Cu2CdSiSeS3 (P1) / SevenNet-l3i5 (machine-learned potential) / lowest ω_opt(Γ) (< 0 if imaginary): 53.59 1/cm
C10H10O4S2 (P-1) / rVV10 / cell volume per atom: 9.8 A^3/atom; vs experiment: volume = 10.29 Å³/atom (296 K, diffraction)
Y2C electride (R-3m), +1.5% biaxial strain in the (10-10) plane / r2SCAN / calculated E_gap: 0.00 eV; vs experiment: unstrained Y2C (R-3m): band gap = 0 eV (metallic, no gap)
monoclinic Ga2S3 (Cc), ε_biax = +3.6% in the (001) plane / HSE06 / calculated E_gap: 2.93 eV; vs experiment: unstrained Ga2S3 (α, monoclinic, Cc): optical gap = 3.44 eV
Au3NbSeTe3 (R3m) / vdW-DF3-opt2 / hole eff. mass (directional harmonic avg.): 0.264 m₀
CaMgPd2Si2 (P-3m1), -0.5% uniaxial strain along [11-20] / PBEsol / D(E) averaged from about 0.2 eV below to about 0.2 eV above EF: 0.421 states/eV per atom / strain energy: 0.176 meV atom⁻¹ / uniaxial stress (+ tensile, − compressive): -0.763 GPa
Li2MgZrSeS3 (Pm) / PET-MAD-S 1.6 (machine-learned potential) / K0: 52 GPa
zirconium germanide (Zr5Ge3) (P6_3/mcm), ε_biax = -1% in the (0001) plane / PET-MAD-S 1.6 (machine-learned potential) / cell volume per atom: 19.6 A^3/atom
Ba2VInAl2S8 (P-42m) / PBEsol / ΔHf: -1.30 eV atom⁻¹
Lu2OS2 (P2_1/c) / HSE06 / theoretical density: 7.779 g/cm^3 / mean nearest-neighbor separation: 2.406 Å / cell parameter a: 8.148 Å / b-axis lattice constant: 6.756 Å / c-axis length: 6.763 Å / lattice parameter β (conventional cell): 99.47 deg
B1 CdTe, ε_biax = -0.75% in the (111) plane / PET-MAD-S 1.6 (machine-learned potential) / cell volume per atom: 28.0 A^3/atom; vs experiment: unstrained CdTe (F-43m): volume = 34.01 Å³/atom (diffraction)
LaZn2GeC (Cmcm), ε_biax = +1.6% in the (001) plane / PET-MAD-S 1.6 (machine-learned potential) / strain energy: 3.863 meV atom⁻¹ / mean in-plane normal stress in the tension-positive convention: 2.225 GPa
tantalum oxide (Ta2O5) (Pbam), -2% strain applied along the [100] axis / r2SCAN / electron effective mass m*: 0.75 m₀
tantalum titanium phosphide (TaTi3P2) (I4mm) / r2SCAN / ΔHf: -1.02 eV atom⁻¹
Mg-Ti-Pd compound MgTiPd4 (Cmmm) / SevenNet-0 (machine-learned potential) (remark: doubtful: it relaxed to a cell whose proportions differ from the given one's by over 8%) / ΔHf: -0.63 eV atom⁻¹
Nb5W4 (P-3m1) / r2SCAN / cell volume per atom: 17.0 A^3/atom
Fe-Pt-Ni compound FePt4Ni4 (I4/mmm), uniaxial [100] strain of -2.4%, laterally clamped / vdW-DF2 / magnetic moment: 0.71 Bohr magnetons per atom
BaLuCuCoO5 (P4mm) / sX-LDA (remark: doubtful: the run may have ended in a false, metastable or unconverged electronic or spin state) / magnetic moment: 0.45 Bohr magnetons per atom
gold bismuth selenide (Au2BiSe) (R-3m) / HSE06 / lowest ω_opt(Γ) (< 0 if imaginary): -36.51 1/cm
CO2 (Pbcn) / HSE06+D3 / energy relative to the Pa-3 phase: 10.97 meV atom⁻¹
Mn-Fe-Ni compound Mn2Fe5Ni (P4mm) / MEAM (force field) / c44: 106.7 GPa / ν (Hill average): 0.320 / longitudinal wave speed cL in a polycrystal: 5.620 km/s / vt (polycrystal): 2.895 km/s / θD from the mean sound velocity: 423.8 K
AgSnZnMnSe4 (C2), ferromagnetic alignment / LDA / D(E) averaged from about 0.4 eV below to about 0.4 eV above EF: 0.236 states/eV per atom / spin polarization near the Fermi level: -11.99 % / maximum local spin moment: 3.717 μB
Pt3SSe5 (Cm) / rev-vdW-DF2 / ΔHf: -0.39 eV atom⁻¹
calcium copper iron germanide (CaCuFeGe2) (I-4m2) / r2SCAN (remark: not the ground state) / D(E) averaged from about 0.2 eV below to about 0.2 eV above EF: 0.544 states/eV per atom / spin polarization near the Fermi level: -40.22 % / maximum local spin moment: 2.828 μB